{"compound": "A15 V3Si", "system": "point defect Fe_V, 1 out of 24", "method": "PBEsol", "density of states within about 0.4 eV of the Fermi energy [states/eV per atom]": 1.134}
{"compound": "Si3CGe2", "space_group": "Imm2", "method": "PET-MAD-S 1.6 (machine-learned potential)", "cell volume per atom [Å³ per atom]": 17}
{"compound": "(11-20)-oriented GaAlPSb surface", "space_group": "R3m", "system": "slab thickness = 8.2 Å", "method": "PBE0@PBE", "calculated band gap [eV]": 2.1}
{"compound": "Ti2GeSi3", "space_group": "C222", "system": "neutral point defect Ge_Si (next to 3 Ge, 6 Si and 5 Ti), vs. pure elements, 24 atoms/cell", "method": "r2SCAN", "remark": "doubtful: it includes the strain energy of another functional's geometry", "energy of formation [eV]": 0.3}
{"compound": "In2GaAlAs4", "space_group": "Cm", "system": "(010) surface, 4.2 Å film", "method": "LAK", "ionization potential [eV]": 5.5}
{"compound": "antifluorite Na2O", "method": "PBEsol", "low-frequency dielectric constant": 7, "expt.": "static permittivity 15 (at 450 MHz)"}
{"compound": "NiCu4", "system": "thin film exposing the (001) face, ~11 Å slab cut parallel to {311} of the cubic parent structure, with Fe occupying the outermost Cu sites", "method": "PBE", "density of states within about 0.2 eV of the Fermi energy [states/eV per atom]": 0.729, "spin polarization near the Fermi level [%]": -49.42, "largest local spin magnetic moment μ_spin [μB]": 2.905}
{"compound": "MgZnO2", "space_group": "Cm", "system": "(010) surface, 6.5 Å film", "method": "r2SCAN", "calculated direct band gap [eV]": 2.613, "expt.": "MgZnO2 (alloy, P63mc): band gap 4.5 eV (film)"}